DFT results

Q: What does DFT-PBEsol give for RuNi$_{2}$Si$_{6}$ (ruthenium nickel silicide) in P-3m1 (biaxial ε$_{∥}$ = +0.8%, (0001) plane)?
A: The volume is 14 Å³/atom.

Task: estimate the MACE-MPA-0 (machine-learned potential) result for the Re-Ir compound Re$_{3}$Ir in I4/mmm (biaxial ε$_{∥}$ = -2%, (001) plane).
Answer: volume 14 Å³/atom

Task: estimate the MACE-MPA-0 (machine-learned potential) result for MoHfO$_{4}$ (molybdenum hafnium oxide) in Cmmm (at 8 gigapascals).
Answer: volume 12 Å³/atom

Task: estimate the DFT-PBE result for orthorhombic tridymite (SiO2) in C2221.
Answer: volume 16 Å³/atom
As measured, SiO2 (C2221) has a volume of 15.08 Å³/atom (diffraction).

Task: estimate the PET-OMAD-S+D3(BJ) (machine-learned potential) result for Ga$_{4}$TeSe$_{2}$S in P3m1 (ordering with P3m1 symmetry, 0% of pairs unlike).
Answer: volume 23 Å³/atom

Task: estimate the DFT-PBE result for MnNi$_{4}$B$_{2}$Ge in I4/mcm.
Answer: volume 10 Å³/atom

Q: What does DFT-PBE give for K$_{4}$OI$_{2}$ in I4/mmm?
A: The volume is 36 Å³/atom.

Task: estimate the GFN1-xTB (tight binding) result for SiC in P-6m2 (-2% uniaxial strain along [1-100]).
Answer: volume 16 Å³/atom
Experimentally, unstrained SiC (R3m) has a volume of 10.35 Å³/atom (diffraction).

Task: estimate the DFT-PBEsol result for Si$_{3}$As$_{3}$N in P6$_{3}$/m.
Answer: volume 20 Å³/atom

Task: estimate the SCAN result for wurtzite MgO (-2.4% [1-100] uniaxial strain).
Answer: volume 12 Å³/atom
When unstrained MgO (Fm-3m) is measured, the volume is 9.35 Å³/atom (300 K, diffraction).

Q: What does DFT-PBEsol give for MgZn3O4 in P3m1 (-2% uniaxial strain along [0001])?
A: The volume is 12 Å³/atom.

Task: estimate the DFT-r2SCAN result for HfZrSe$_{4}$ (hafnium zirconium selenide) in P2$_{1}$/m (-2% [100] uniaxial strain).
Answer: volume 23 Å³/atom